NaAg4Cl5 [I4/mmm, no. 139]
functional: HISS+SOC
volume: 21.8 Å³/atom

Sr4SnTe5 [I4/mmm, no. 139]
functional: PBEsol
volume: 35.2 Å³/atom

Ag2Ga2S3Te [C2, no. 5], +0.75% biaxial strain in the (010) plane
functional: r2SCAN
volume: 23.7 Å³/atom

InPd [P63/mmc]
functional: optB88-vdW
volume: 20.8 Å³/atom

TiSi3C4 [P-4m2]
functional: PET-MAD-S 1.6 (machine-learned potential)
volume: 11.0 Å³/atom

Li2TiCrS4 [P2/m, no. 10]
functional: MACE-MPA-0 (machine-learned potential)
volume: 16.2 Å³/atom

MgZnS2 [Cm, no. 8]
functional: r2SCAN
volume: 21.1 Å³/atom

Sr2IrRuFe2Ge4 [C222, no. 21]
functional: HSEsol
remark: doubtful
volume: 18.2 Å³/atom

NaMgAs [P-6m2, no. 187]
functional: PBEsol
volume: 25.6 Å³/atom
expt.: NaMgAs (P4/nmm): volume 23.18 Å³/atom (diffraction)

stannite-type Cu2HgGeS4
functional: GAM
volume: 21.4 Å³/atom
expt.: volume 19.84 Å³/atom (diffraction)

PbSnSSe [R-3m, no. 166]
functional: HSE06
volume: 26.9 Å³/atom

stannite Cu2CdGeSe4 [I-42m]
functional: LDA
volume: 21.9 Å³/atom